formula, space group, experimental value, method, remark, formation energy from the elements [eV atom⁻¹]
Sc₂ZnGeO₆, "R3̄, #148", -, HSE, -, -2.59
intermetallic MnNi₂Ga, "P4/mmm, #123", "MnNi2Ga (Fm-3m): formation enthalpy = -119 kJ/mol (give or take 0.04, by high-temperature direct reaction calorimetry)", BLYP, doubtful: it includes the strain energy of another functional's geometry, -0.17
intermetallic TaPd₂, "Immm, #71", -, PET-OMAD-S (machine-learned potential), -, -0.50
Rb₂Ba₂AsSb, "P4mm, #99", -, HSE, -, -0.83
intermetallic HfTiCoNi, "Amm2, #38", -, SevenNet-0 (machine-learned potential), -, -0.46
scandium copper rhodium silicide ScCuRhSi₂, "I4̄m2, #119", -, SevenNet-l3i5 (machine-learned potential), -, -0.75
CaPdGeSi₂, "I4mm, #107", -, DFT-LDA, -, -0.58
VWB4, Immm, -, PET-OMat-S (machine-learned potential), -, -0.42
half-Heusler YPdSb, "F4̄3m, #216", -, TM, -, -1.11
SbTe₃Se₂, "Pm, #6", -, r²SCAN, -, -0.03
calcium vanadium oxide Ca₂V₂O₇, "C2/m, #12", "Ca2V2O7 (P-1): formation enthalpy = -3083 kJ/mol, or -2.905 eV/atom (298 K, Kubaschewski's thermochemical tables)", DFT-LDA, doubtful: it includes the strain energy of another functional's geometry, -3.08
Sr2TlInCl6, R3, -, GGA-PBEsol, -, -1.86
Ag₂Al₂SSe₃, "C2, #5", -, PET-OMAD-S (machine-learned potential), -, -0.61
barium oxide BaO₂, "Fm3̄m, #225", "BaO2 (I4/mmm): formation enthalpy = -2.191 eV/atom (single crystal, 298 K)", HSE, doubtful: it includes the strain energy of another functional's geometry, -0.46
intermetallic Ti₂NiAl₃, "R3̄m, #166", -, PET-OMat-S (machine-learned potential), -, -0.50
HgCd2Zn3Te6, P3m1, -, rVV10, -, -0.33
magnesium cadmium zinc oxide MgCdZnO₃, "P2₁/m, #11", -, r²SCAN, -, -1.86
CdAlSiN3, P21, -, GGA-PBEsol, -, -0.94
Na2AlGaSe4, I-42m, -, vdW-DF-C09, -, -1.01
ZrTa₃SiGe₃Te₄, "Cm, #8", -, rVV10, -, -0.29
intermetallic CaSc₃, "P6̄m2, #187", -, r2SCAN-L, -, 0.12
Ba₂Zr₂AsP, "Imma, #74", -, r2SCAN+rVV10, -, -1.03
full-Heusler MnRh₂Ge, -, -, RPA@PBEsol, doubtful: it includes the strain energy of another functional's geometry, -0.54
intermetallic Mg₃Pt₂AuGa₃, "P6̄2m, #189", -, GGA-PBEsol, -, -0.59
intermetallic Li₂HfZn₃, "P4/mmm, #123", -, HSE, -, -0.13
intermetallic Ta₃NbW₄, "Cmmm, #65", -, r2SCAN+D3(BJ)-ATM, -, -0.08
HfPdNi2Ge2, P4mm, -, revTPSS, doubtful: it includes the strain energy of another functional's geometry, -0.54
intermetallic Ti₃Ir₂NiAl₃, "P6̄2m, #189", -, DFT-LDA, -, -0.81
HRhS₂, "Pmn2₁, #31", -, RPA@r2SCAN, -, -0.44
Na₃VS₂Se₂, "Cmm2, #35", -, GGA-PBEsol, -, -0.90
rubidium sodium zinc oxide RbNaZnO₂, "I4mm, #107", -, SevenNet-l3i5 (machine-learned potential), -, -1.19
Co3IrGe4, Pm, -, RPA@r2SCAN, -, -0.18